Calculated properties

crystal; symmetry; system; functional; remark; volume [Å³ per atom]; experiment
Zr2Co2Ni; Immm; -; PBEsol; -; 14.6; -
MoCrSb4; Cm, No. 8; (001) in-plane biaxial strain of +2.4%; PET-OMat-S (machine-learned potential); -; 21.8; -
ScPtNiCu; Pmmm; -; PET-OMat-S (machine-learned potential); -; 14.3; -
HfIrSi; P-62m; -; PBEsol; -; 15.4; -
CdPb2Sn3Te5Se; Cm; -; r2SCAN; -; 32.2; -
Hg4SSe3; Pmm2, No. 25; -; HSE06; -; 28.6; -
Ti2Ru2CoCuAl2; P-4m2, No. 115; 100% unlike-species pairs, P-4m2 ordering; PBEsol; -; 13.2; -
Nb3Co2PdSi3; P3m1, No. 156; -; SevenNet-l3i5 (machine-learned potential); -; 16.0; -
CeNiAlSi3; Cmcm; -; r2SCAN; -; 16.5; -
Al2B4As3PSb2; Cm, No. 8; uniaxial [010] strain of +1.5%; PET-OMat-S (machine-learned potential); -; 18.4; -
beta-GaS; P63/mmc; at 1 GPa; SevenNet-0+D3(BJ) (machine-learned potential); -; 20.7; GaS (P63/mmc) at ambient pressure: volume = 21.57 Å³/atom (diffraction)
PbCuAsS4; C2; -; r2SCAN; -; 23.9; -
AgCu; P4/mmm, No. 123; uniaxial [110] strain of -1.5%; OFR2; -; 14.1; -
Sr4Ga6O12S; I-43m, No. 217; (001) in-plane biaxial strain of +1.5%; PBEsol; -; 18.6; -
Ba3Ag2Sb4; C2/m, No. 12; -; PBEsol; -; 31.8; -
TaW2Mo8; C2/m, No. 12; -; PBEsol; -; 15.6; -
Ag2HfS2Se; C2/m, No. 12; -; PBEsol; -; 21.6; -
ordered chalcopyrite zinc tin phosphide; -; -; HSE06; -; 22.7; -
In7GaAs4Bi4; Pm, No. 6; -; PET-OMAD-S (machine-learned potential); -; 32.1; -
Cr4CoGaS8; F-43m, No. 216; -; MACE-MPA-0 (machine-learned potential); -; 17.7; -
BaPbTa2O6; P4/mmm, No. 123; -; r2SCAN+rVV10; -; 13.4; -
La4PtSe3; Cmmm, No. 65; uniaxial [010] strain of -1%; PET-OMAD-S (machine-learned potential); -; 27.3; -
HfMo2; Fd-3m, No. 227; -; MACE-MPA-0 (machine-learned potential); -; 17.9; volume = 17.90 Å³/atom (diffraction)
C5H4N2O3Te2; P-1; -; rVV10; doubtful: the cell isn't fully relaxed; 13.5; -
Cu2ZnPbS2Se2; P1, No. 1; -; PET-OMat-S (machine-learned potential); -; 22.8; -
NiMo; Pm-3m; -; r2SCAN; -; 13.1; -
D022 VAl3; I4/mmm; -; PBEsol; -; 14.4; -
beta-NbPt3; -; (010) in-plane biaxial strain of -1.2%; PET-OMat-S (machine-learned potential); -; 15.7; unstrained NbPt3 (P21/m): volume = 15.35 Å³/atom (diffraction)
MnPd; P4/mmm; -; r2SCAN; "not the ground state; doubtful: it relaxed to a cell whose proportions differ from the given one's by over 8%"; 15.0; volume = 14.84 Å³/atom (diffraction)
NiAlF6; R-3, No. 148; -; r2SCAN; -; 10.8; -
BaCaMo2O8; I-4, No. 82; -; SevenNet-l3i5 (machine-learned potential); -; 15.6; -
alpha-nickel molybdate; C2/m, No. 12; (001) in-plane biaxial strain of +0.8%; HSE06; -; 12.4; -